{"compound": "Pd2La2O5", "space_group": "#84", "system": "applied [001]–[110] shear of +1.5%", "method": "r2SCAN", "remark": "without LO-TO splitting", "top zone-centre optical mode [cm-1]": 564}
{"compound": "NaRb5O2Te", "space_group": "#123", "method": "PBEsol", "formation enthalpy [eV/atom]": -1.0}
{"compound": "Hg2CuBS4", "space_group": "#82", "system": "+1.5% strain along [100], no Poisson relaxation", "method": "PBEsol", "remark": "without LO-TO splitting", "top zone-centre optical mode [cm-1]": 601}
{"compound": "Mg8Te7O", "space_group": "#156", "method": "PBEsol", "remark": "doubtful", "directionally averaged hole effective mass (harmonic mean) [m_e]": 0.472}
{"compound": "TiAg3KSe4", "space_group": "#215", "method": "r2SCAN", "mass per unit volume [g/cm³]": 4.608, "nearest-neighbor distance averaged over all atoms [Å]": 2.582, "unit-cell edge length a [Å]": 6.397, "average Ti-site bond length (4 nearest neighbors) [Å]": 2.420}
{"compound": "InSc3Cd2O8", "space_group": "#166", "method": "LDA", "CdIn2O4–CdSc2O4 mixing energy (Fd-3m endmembers as reference) [meV/atom]": 21.05}
{"compound": "RbSiH3", "space_group": "#11", "method": "r2SCAN", "directionally averaged hole effective mass (harmonic mean) [m_e]": 1.074}
{"compound": "InAl3N3As", "space_group": "Pm", "method": "r2SCAN", "formation enthalpy [eV/atom]": -0.8}
{"compound": "orthorhombic OsB2", "system": "P = 3 GPa", "experiment": "OsB2 (orthorhombic, Pmmn) at ambient pressure: band gap = 0 eV (metallic, no gap)", "method": "HSE06", "theoretical energy band gap [eV]": 0.0}
{"compound": "ordered Rb1.5K0.5S", "space_group": "#115", "method": "PBEsol", "softest optical mode frequency at q = 0 (negative if unstable) [cm-1]": 52.45, "orientationally averaged electronic relative permittivity εr,∞": 3.247, "lattice thermal conductivity (κxx + κyy + κzz)/3 at 300 K [W/m-K]": 1.593, "lattice thermal conductivity κ⊥ (normal to c) at 300 K [W/m-K]": 1.643, "lattice thermal conductivity in the c direction at 300 K [W/m-K]": 1.494, "κl,avg (300 K, no isotope scattering) [W/m-K]": 1.596}
{"compound": "NiIrMnMo", "space_group": "#47", "method": "PBEsol", "remark": "doubtful", "bulk modulus B0 [GPa]": 265}
{"compound": "K6B2Sb3As", "space_group": "P1", "method": "r2SCAN", "static dielectric constant ε0": 9}
{"compound": "Ga2Cu2YMg", "space_group": "#164", "method": "r2SCAN", "ρλ figure of merit for c-axis transport [10⁻¹⁶ Ω m²]": 15.32}
{"compound": "B20 NiSi", "method": "AM05", "density of states within about 0.2 eV of the Fermi energy [states/eV per atom]": 0.329}
{"compound": "ordered Al1.5Ga0.5SbBi", "space_group": "#42", "system": "under uniaxial strain of -2% in the [010] direction", "method": "r2SCAN", "strain energy per atom [meV/atom]": 3.084, "uniaxial stress (+ tensile, − compressive) [GPa]": -1.627}
{"compound": "wolframite InTaO4", "space_group": "P2/c", "system": "+6.75% shear strain between [100] and [010]", "method": "MS0", "strain energy per atom [meV/atom]": 11.94, "shear component of the stress tensor [GPa]": 4.752}
{"compound": "HfAg2BaSe3S", "space_group": "#1", "method": "PBEsol", "bulk modulus B0 [GPa]": 37}
{"compound": "PtZrTiSe6", "space_group": "#149", "method": "r²SCAN+rVV10", "directionally averaged hole effective mass (harmonic mean) [m_e]": 0.359}
{"compound": "Al2MgO4 spinel", "space_group": "#227", "system": "-3% (110) biaxial strain, out-of-plane dimension fixed", "method": "DSH", "theoretical direct gap Eg,dir [eV]": 9.608}
{"compound": "In3P2Sb", "space_group": "#8", "method": "PBEsol", "polycrystalline transverse sound velocity [km s⁻¹]": 2.256, "elastic Debye temperature θD [K]": 246.1}
{"compound": "ScOBr", "space_group": "C2/m", "method": "HSE06+D3(BJ)", "frequency of the highest optical mode at Γ in the computed cell [cm-1]": 631.7}
{"compound": "Ni4RhTa", "space_group": "#216", "method": "SevenNet-0 (machine-learned potential)", "polycrystalline longitudinal elastic wave velocity vl [km s⁻¹]": 5.152, "polycrystalline transverse sound velocity [km s⁻¹]": 2.334, "elastic Debye temperature θD [K]": 340.0}
{"compound": "InTi2C MAX phase", "system": "under biaxial strain of +2.4% in the (10-10) plane", "experiment": "unstrained InTi2C (P63/mmc): band gap = 0 eV (a metal, no gap)", "method": "HSE06", "theoretical energy band gap [eV]": 0.0}
{"compound": "BiCa2K2As", "space_group": "#99", "system": "under biaxial strain of -0.75% in the (001) plane", "method": "r²SCAN+D3(BJ)-ATM", "orientationally averaged electronic relative permittivity εr,∞": 5.705, "direction-averaged n(0)": 2.388}
{"compound": "ordered Sr0.75Ca0.25RhSn", "space_group": "#107", "method": "SevenNet-l3i5 (machine-learned potential)", "formation enthalpy [eV/atom]": -0.7}
{"compound": "SnCaSc2O6", "space_group": "#146", "method": "WC", "directionally averaged hole effective mass (harmonic mean) [m_e]": 2.655}
{"compound": "ZnLuMg", "space_group": "#189", "method": "PBEsol", "density of states within about 0.2 eV of the Fermi energy [states/eV per atom]": 0.655}
{"compound": "AgPd2Mg", "space_group": "#123", "method": "HSE06", "atomic volume [A^3/atom]": 16}
{"compound": "Ni3Fe2Mn", "space_group": "#10", "method": "PBEsol", "softest optical mode frequency at q = 0 (negative if unstable) [cm-1]": 129.9}
{"compound": "CdBa2O3", "space_group": "#15", "system": "using the Ba2ZnO3 cell parameters", "method": "PBEsol", "remark": "without LO-TO splitting", "top zone-centre optical mode [cm-1]": 637}
{"compound": "AlLuSi2O7", "space_group": "#5", "method": "AM05", "Lu2Si2O7–Al2Si2O7 mixing energy (C2/m endmembers as reference) [meV/atom]": 5.465}
{"compound": "ordered In0.5Ga0.5N", "space_group": "#26", "method": "r2SCAN", "atomic volume [A^3/atom]": 13}